Simulation summary

Within GFN1-xTB (tight binding), hexagonal WMoSe₄ [P6̄m2] (+1.5% biaxial strain in the (0001) plane) is found to have an effective mass of electrons of 0.97 m_0.

trigonal InAl₅N₆ [P3m1] (+3.6% shear strain between [0001] and [11-20]) was studied in GGA-PBEsol, where its effective mass of electrons equals 0.36 m_0.

Within GGA-PBEsol, β-silicon nitride (+2.25% biaxial strain in the (11-20) plane, other dimensions held) is found to have an effective mass of electrons of 0.50 m_0. Measurements on Si3N4 (amorphous) find an electron mass of 0.5 m_e (film, approximate value).

A free-standing 2D crystal of Ge₄SSeTe₂ was studied in rev-vdW-DF2 (remark: doubtful), where its effective mass of electrons equals 0.19 m_0.

Li2TaNbO6 [R3] (-1.6% uniaxial strain along [0001]) was studied in GGA-PBEsol (remark: doubtful), where its effective mass of electrons equals 1.34 m_0.

monoclinic GaAlO₃ [P2₁] (+1.5% uniaxial strain along [100], other dimensions held) was studied in GGA-PBE, where its effective mass of electrons equals 0.41 m_0.

tetragonal BaSrHfSnO₆ [P4₂/m] was studied in GGA-PBE, where its effective mass of electrons equals 0.37 m_0.

Within DFT-LDA, Ga4AlP2As3 [R3m] is found to have an effective mass of electrons of 0.08 m_0.

Li3ScAs2Mo2O14 [P-1] (on the lattice of Li3AlAs2Mo2O14) was studied in GGA-PBE (remark: doubtful), where its effective mass of electrons equals 3.05 m_0.

Within PBE+D3(BJ), orthorhombic AlB₃N₄ [Imm2] (at 4 GPa) is found to have an effective mass of electrons of 0.49 m_0.

hexagonal BiTeCl (bismuth tellurochloride) [P6₃mc] (+0.75% uniaxial strain along [0001]) was studied in r²SCAN+D3(BJ), where its effective mass of electrons equals 0.21 m_0. Experiment gives BiTeCl (P63mc) an electron mass of 0.2 m_e (doped, in the basal plane, Shubnikov-de Haas oscillations).

Within LDA+U, delafossite AgTaN2 [R-3m] is found to have an effective mass of electrons of 0.33 m_0.

tetragonal CdGa₂GeN₄ [I4̄] (-1.5% biaxial strain in the (001) plane) was studied in GGA-PBEsol, where its effective mass of electrons equals 0.13 m_0.

Within DFT-LDA, Ga2AlPAs2 [Imm2] is found to have an effective mass of electrons of 0.06 m_0.

Within GGA-PBEsol, monoclinic Lu₃InN₄ [C2/c] (remark: doubtful) is found to have an effective mass of electrons of 0.29 m_0.

tetragonal Pb₂SnTiO₆ [P4mm] was studied in PBEsol+U, where its effective mass of electrons equals 0.44 m_0.

rhombohedral GaP (gallium phosphide) [R3̄m] was studied in GGA-PBE, where its effective mass of electrons equals 0.26 m_0. Experimentally, GaP (F-43m) has an electron mass of 0.25 m_e (n-type, cyclotron mass, B along [100], pulsed-field cyclotron resonance).

trigonal KNaBr₂ [P3̄m1] was studied in r²SCAN, where its effective mass of electrons equals 0.36 m_0.

monoclinic GeSi₅N₈ [Pm] (+1.5% uniaxial strain along [010]) was studied in GFN1-xTB (tight binding), where its effective mass of electrons equals 0.87 m_0.

Within r²SCAN, TlAlH4 [I4/mcm] (remark: doubtful: the gap is so narrow that the bands may be inverted) is found to have an effective mass of electrons of 0.26 m_0.

Hf4Pt3NiGe4 [R3m] (on the lattice of Ti4Pt3NiGe4) was studied in DFT-LDA, where its effective mass of electrons equals 1.14 m_0.

Within mBJ, rhombohedral Ba₂HgB₂O₆ [R3̄m] is found to have an effective mass of electrons of 0.52 m_0.

Within GGA-PBEsol, tetragonal HfGeSi₄N₈ [I4̄] (+1% uniaxial strain along [001]) is found to have an effective mass of electrons of 0.51 m_0.

Within r²SCAN, orthorhombic CsCNS [Pnma] (+1% biaxial strain in the (001) plane, other dimensions held) is found to have an effective mass of electrons of 0.87 m_0.